DFT results

r2SCAN+U gives tetragonal LiMnO2 (lithium manganese dioxide) (space group I41/amd) an atomic volume of 8.9 Å³ per atom. In the lab, LiMnO2 (Pmmn) shows a volume of 9.23 Å³/atom (diffraction).